DFT results

Q: What does vdW-DF-cx give for Li5TaO5 (C2/m)?
A: The volume is 9.9 Å³/atom.

Q: What does PBE give for GaBP2 (R3m)?
A: The volume is 16.1 Å³/atom.

Q: What does PBEsol give for In3Al2GaP3As3 (#8)?
A: The volume is 24.1 Å³/atom.

Q: What does MACE-MPA-0 (machine-learned potential) give for Zn2GaAl3O8 (#8) (+2% uniaxial strain parallel to [010])?
A: The volume is 10.4 Å³/atom.

Task: estimate the MACE-MPA-0+D3(BJ) (machine-learned potential) result for SiO2 (silicon dioxide) (#64).
Answer: volume 17.4 Å³/atom
As measured, SiO2 (P3221) has a volume of 12.56 Å³/atom (diffraction).

Q: What does r²SCAN+rVV10 give for AlOCl (Pmmn)?
A: The volume is 14.6 Å³/atom.
Experiment gives it a volume of 16.71 Å³/atom (diffraction).

Task: estimate the PET-OMAD-S (machine-learned potential) result for ZrNbNi2 (#6) (-1.2% uniaxial strain parallel to [010]).
Answer: volume 15.1 Å³/atom

Q: What does r²SCAN give for B2 AlRu (#221)?
A: The volume is 13.3 Å³/atom.
In the lab, it shows a volume of 13.39 Å³/atom (diffraction).

Task: estimate the PBE result for SnSTe (#216).
Answer: volume 29.7 Å³/atom

Task: estimate the r²SCAN result for Si2GeO6 (#21) ((001) biaxial strain, ε = +2%).
Answer: volume 14.7 Å³/atom

Q: What does PBEsol give for Zn7S4Se3 (#160) ((0001) biaxial strain, ε = +2.4%)?
A: The volume is 21.2 Å³/atom.

Task: estimate the CHGNet 0.3.0 (machine-learned potential) result for cubic perovskite potassium niobium oxide ((001) biaxial strain, ε = +2%).
Answer: volume 13.8 Å³/atom
Experiment gives unstrained KNbO3 (P4mm) a volume of 12.98 Å³/atom (diffraction).

Task: estimate the PET-OMAD-S (machine-learned potential) result for In7AlP3Sb5 (#156).
Answer: volume 30.2 Å³/atom

Q: What does PBE give for ScInN2 (#166)?
A: The volume is 12.3 Å³/atom.

Q: What does PBEsol give for HfZr2CN2 (#71)?
A: The volume is 12.0 Å³/atom.

Task: estimate the MACE-MPA-0 (machine-learned potential) result for MgCuZn4O6 (#156) ((0001) biaxial strain, ε = +3%).
Answer: volume 12.6 Å³/atom

Task: estimate the PET-OMat-S (machine-learned potential) result for L21 TmAg2In.
Answer: volume 20.9 Å³/atom
As measured, it has a volume of 20.24 Å³/atom (diffraction).

Q: What does PBEsol give for Pt3PdSi4 (Pmc21) (-0.5% uniaxial strain along [100])?
A: The volume is 14.8 Å³/atom.

Task: estimate the PBE+D3(BJ) result for body-centered cubic metallic lithium (starting from a body-centered cubic lattice).
Answer: volume 19.0 Å³/atom
As measured, it has a volume of 21.61 Å³/atom (293 K, diffraction).

Task: estimate the PET-OMat-S (machine-learned potential) result for Cd2AsI (#166) ((10-10) biaxial strain, ε = -1%).
Answer: volume 27.8 Å³/atom

Task: estimate the PBE result for rock-salt LiCl (Fm-3m) (-0.8% uniaxial strain along [001]).
Answer: volume 17.0 Å³/atom
When unstrained LiCl (Fm-3m) is measured, the volume is 17.00 Å³/atom (diffraction).

Q: What does r²SCAN give for RuFe2Pd (P4/mmm) (at 6 GPa) (remark: doubtful)?
A: The volume is 13.3 Å³/atom.

Q: What does MACE-MPA-0 (machine-learned potential) give for Tm4MgHgS8 (#216)?
A: The volume is 24.8 Å³/atom.

Task: estimate the PBEsol result for HgBa2CoO4 (#123).
Answer: volume 17.4 Å³/atom